DFT (r2SCAN) gives Zr2Co3Si5 (Ibam) a shear modulus of 97 GPa and a Young's modulus of 249 GPa.
r2SCAN+rVV10 gives Sc3Si5 (P-62m) a shear modulus of 81 GPa and a Young's modulus of 193 GPa.
DFT (r2SCAN) gives Sr3Nb2O7(100) (Cmcm) a work function of 1.88 eV.
hybrid DFT (HSE06) gives Ag2PbSe3 (Cc) a calculated band gap of 0.00 eV.
DFT (r2SCAN) predicts that La3Pt4In7(112) (C2/m) has an adsorption energy of whole H2O in r2SCAN of -0.88 eV.
DFT (r2SCAN) predicts that In3AsO7(12-1) (P2_1/m) has a surface energy of 1.00 J/m².
DFT (r2SCAN) predicts that PrIO5 (C2/c) (remark: 4f levels left out) has a calculated band gap of 1.93 eV.
DFT (r2SCAN) gives Y3TlN (Pm-3m) a volume of 22.2 Å³ per atom.
DFT (r2SCAN) gives BiNbO4 (Pbcn) a formation energy of -2.28 eV per atom.
DFT (r2SCAN) gives Re2Fe7 (P-3m1) a net magnetic moment of 2.00 μB per atom.
r2SCAN+rVV10 gives Li2PbGeS4 (I-42m) a formation energy of -0.96 eV per atom.
hybrid DFT (HSE06) gives Ba4Zr3O10 (I4/mmm) a formation energy of -3.33 eV per atom.
r2SCAN+rVV10 predicts that HfSiSe(001) (P4/nmm) has a work function of 4.81 eV.
r2SCAN+rVV10 gives the (121) surface of La4AgTe3 (P2/c) a surface energy of 0.66 J/m².
As measured, Sr2Ge (Pnma) has a volume of 33.67 Å³/atom (diffraction). DFT (r2SCAN) gives orthorhombic Sr2Ge a volume of 33.6 Å³ per atom.
DFT (PBEsol) predicts that Zn16Se15Br (Cm) has a volume of 22.9 Å³ per atom.
RPBE predicts that Mg5GaSn(10-1) (C2/m) has an adsorption energy of H by RPBE of -0.26 eV.
DFT (r2SCAN) gives ScTiGe4 (Amm2) a volume of 17.2 Å³ per atom.
DFT (r2SCAN) gives natisite-type Li2VSiO5 a shear modulus of 67 GPa and a Young's modulus of 169 GPa.
r2SCAN+rVV10 gives Sr8VMn15Sb16 (Cm) a calculated band gap of 0.14 eV.
DFT (r2SCAN) gives β-BiF3 a calculated least direct gap of 5.42 eV.
r2SCAN, against HSE06's band edges predicts that Ni on Cu's site in Cu2HgGeSeS3 (Cm) has a defect's donor level, below the conduction-band bottom of 0.33 eV, a defect's deepest level, from the nearer band edge of 0.33 eV, a defect's classical barrier to capture of 0.50 eV and a peak energy of the acceptor's emission of 0.49 eV.
DFT (r2SCAN) gives a neutral In vacancy (VIn) in La3InTe6 (P2_12_12) (under indium-rich conditions) a formation energy of 2.76 eV.
optB88-vdW predicts that Sb4SeS2 (R-3m) has a formation energy of -0.17 eV per atom.